1. Pb2Bi2Te4S in P-3m1: HSE06+D3 volume 30.8 Å³/atom
2. defect chalcopyrite CdGa2Te4: HSE06+D3 volume 30.5 Å³/atom; vs lab value: volume = 31.32 Å³/atom (diffraction)
3. PrCuAsO in P4/nmm: HSE06 volume 17.8 Å³/atom
4. Ca23ZnSn4O32 in Cmmm: r2SCANh volume 14.2 Å³/atom
5. Na2ZnGeO4 in Pc: r2SCAN volume 13.2 Å³/atom; vs lab value: volume = 13.26 Å³/atom (diffraction)
6. Cu2BeSnS4 in I-4: HSE06 volume 18.6 Å³/atom
7. Ta2Cr3Si in P63/mmc: r2SCAN volume 13.6 Å³/atom
8. CeIr3Si2 in Imma: r2SCAN volume 16.4 Å³/atom; vs lab value: volume = 16.33 Å³/atom (diffraction)